Calculated properties

According to PET-OMat-S (machine-learned potential), Co2Pd2Si3Ge (space group No. 6) has a bulk modulus B of 159 GPa.

According to DFT-PBE, Pb2Pd3Ga (space group R-3m) has an enthalpy of formation of -0.3 eV atom⁻¹.

At the DFT-r2SCAN level, Ba3Zr2SnO9 (space group No. 65) (at p = 10 GPa) shows an average volume per atom of 14 Å3/atom.

According to DFT-PBEsol, PdNi3Ti2Si2 (space group No. 25) has an average volume per atom of 12 Å3/atom.

According to DFT-PBE, W2MoO9 (space group No. 164) ((0001)-plane biaxial strain: +2%) has a theoretical E_g of 0.3 eV.

According to DFT (LDA), MoO3 (molybdic anhydride) (space group No. 63) ((010)-plane biaxial strain: -1.6%) has a theoretical E_g of 0.0 eV. Experimentally, unstrained MoO3 (orthorhombic alpha-MoO3, Pnma) has a band gap of 3.2 eV.

According to GFN1-xTB (tight binding), rock-salt gallium monoarsenide has an average volume per atom of 20 Å3/atom. Experiment gives GaAs (F-43m) a volume of 22.59 Å³/atom (diffraction).

At the SevenNet-l3i5 (machine-learned potential) level, Fe2Pd (space group No. 187) shows a bulk modulus B of 176 GPa.

According to PET-MAD-S 1.6 (machine-learned potential), HfMo2N3 (space group No. 187) has a lowest Γ-point phonon frequency excluding acoustic modes (imaginary reported as negative) of 80.32 1/cm.

At the DFT-PBEsol level, CdHgZnTe3 (space group No. 8) shows an average volume per atom of 32 Å3/atom.

At the DFT-PBEsol level, Mg3P2 (trimagnesium diphosphide) (space group No. 164) shows an average volume per atom of 19 Å3/atom. When Mg3P2 (Pn-3m) is measured, the volume is 20.75 Å³/atom (diffraction).

At the PET-OMat-S (machine-learned potential) level, ZrWC2 (space group P4/mmm) (on the lattice of ZrTaC2) shows a bulk modulus B of 241 GPa.

According to PET-OMat-S (machine-learned potential), Ag5NiSn2 (space group Pm) (+2.4% biaxial strain in the (100) plane) has an average volume per atom of 19 Å3/atom.

According to rigid-ion Morse (force field), ordered Mg0.25Zn0.75O (space group No. 8) (P3m1 ordered phase) has an average volume per atom of 12 Å3/atom.

At the DFT-r2SCAN level, SrBiO2I (space group Cmcm) (-1.5% uniaxial strain along [100], other dimensions held) shows an electron effective mass m* of 0.55 m_0.

At the DFT (LDA) level, TiMo3Se4Te4 (space group No. 6) (remark: doubtful: it includes the strain energy of another functional's geometry) shows an enthalpy of formation of -0.5 eV atom⁻¹.

According to mBJ, wurtzite SiGe (space group P63mc) (-4.5% uniaxial strain along [11-20]) has a theoretical E_g of 0.6 eV. In experiments on Si0.5Ge0.5 (alloy, amorphous), the optical gap is 1.45 eV (film, hydrogenated a-Si,Ge:H, about 50 at.% Ge, glow discharge, Tauc plot).

At the RPBE level, La2AlNiO6 (space group P4/mmm) (-0.5% biaxial strain in the (001) plane) (remark: doubtful) shows a maximum local spin moment of 0.004 μB.

At the r2SCAN+rVV10 level, Sn3Se2Te4 (space group P3m1) shows a theoretical E_g of 0.0 eV.

At the MEAM (force field) level, Co7Ni (space group Pmm2) (+0.75% biaxial strain in the (001) plane) shows an average volume per atom of 11 Å3/atom.

At the DFT-PBEsol level, ordered Hf0.5Zr0.5 (space group No. 187) ((0001)-plane biaxial strain: -3%) (remark: doubtful) shows a strain-induced change in total energy of 22.52 meV atom⁻¹.

According to PBE0+D3(BJ), CaSrHf2O6 (space group No. 25) has a theoretical smallest direct gap of 6.471 eV.

At the DFT-r2SCAN level, HfNbO4 (space group No. 115) shows a DOS within ~0.2 eV of E_F of 0.678 states/eV per atom.

According to PBE+D3(BJ), SnF4 (space group I4/mmm) has a low-frequency dielectric constant of 9.

According to SevenNet-l3i5+D3(BJ) (machine-learned potential), wurtzite zinc monoxide (space group No. 186) (-2.4% biaxial (0001) strain at constant perpendicular cell length) (remark: without LO-TO splitting) has a highest optical phonon frequency at Γ of 568 1/cm. Experiment gives unstrained ZnO (P63mc) a highest zone-centre phonon of 551.7 cm⁻¹ (single crystal, 10 K, inelastic neutron scattering).

At the LDA+U level, MnGeS2 (space group C2/m) (-1% biaxial strain in the (001) plane) shows a maximum local spin moment of 4.372 μB.

According to HSE06@PBE, LaAlO3 (lanthanum aluminium oxide) (space group No. 160) has a theoretical smallest direct gap of 5.188 eV. As measured, LaAlO3 (R-3c) has a band gap of 5.6 eV (single crystal, optical measurement).

According to DFT-PBEsol, tetragonal WO3 (space group P4/ncc) (-1.5% uniaxial strain along [110]) (remark: doubtful) has a hole eff. mass (directional harmonic avg.) of 1.787 m_0.

According to DFT-PBEsol, SnSi4C5 (space group R3m) has a theoretical smallest direct gap of 2.530 eV.

According to DFT-PBEsol, PdNiPb (space group P4/nmm) has an average volume per atom of 17 Å3/atom.

According to SevenNet-l3i5+D3(BJ) (machine-learned potential), GeCO4 (space group No. 216) (remark: without LO-TO splitting) has a highest optical phonon frequency at Γ of 1181 1/cm.

At the MACE-MPA-0 (machine-learned potential) level, ZrSiGe2 (space group No. 25) shows an average volume per atom of 20 Å3/atom.